First-principles data

1. Sr₃BaSiGe₃ [Pmm2, #25]: PBEsol lowest ω_opt(Γ) (< 0 if imaginary) 42.60 1/cm
2. GaSb₃Se₄Te₂ [R3m, #160]: LDA atomic volume 25.8 Å³/atom
3. ZnBa₂O₂Br₂ [C2/m, #12]: PBEsol electron band mass 0.38 m_e
4. 1T-NbTe₂ [P3̄m1, #164], uniaxial strain ε = -1.5% along [11̄00]: rev-vdW-DF2 atomic volume 27.6 Å³/atom; vs experiment: unstrained NbTe2 (C2/m): volume = 26.20 Å³/atom (diffraction)
5. AlKSbH [R3m, #160]: r2SCAN total (electronic + ionic) dielectric constant 9.1
6. MoV₃Se₂Te₆ [P3m1, #156]: SCAN+rVV10 net magnetic moment μ 0.26 μB/atom
7. AgHS [Aem2, #39], +1.5% (100) biaxial strain: HSE06+D3 (remark: without LO-TO splitting) maximum zone-center phonon frequency (no LO-TO splitting) 2575 1/cm
8. alpha-cristobalite SiO₂, +2% (110) biaxial strain: PET-MAD-S 1.6 (machine-learned potential) E(ε) − E(0) 1.660 meV per atom, mean in-plane normal stress in the tension-positive convention 0.859 GPa